Experimentally, LaCuO2 (R-3m) has a volume of 18.10 Å³/atom (diffraction). r²SCAN predicts that LaCuO₂ (space group #62) has a cell volume per atom of 16.3 Å3/atom. r²SCAN gives Li₂AlNb₂VO₁₀ (space group #87) a cell volume per atom of 11.7 Å3/atom. r²SCAN predicts that ordered Ba₀.₃₇₅Sr₀.₁₂₅Ca₀.₅ (space group #229) has a cell volume per atom of 53.3 Å3/atom. Experiment gives NaMnAs (P4/nmm) a volume of 20.87 Å³/atom (diffraction). r²SCAN gives NaMnAs (space group #129) a cell volume per atom of 20.4 Å3/atom.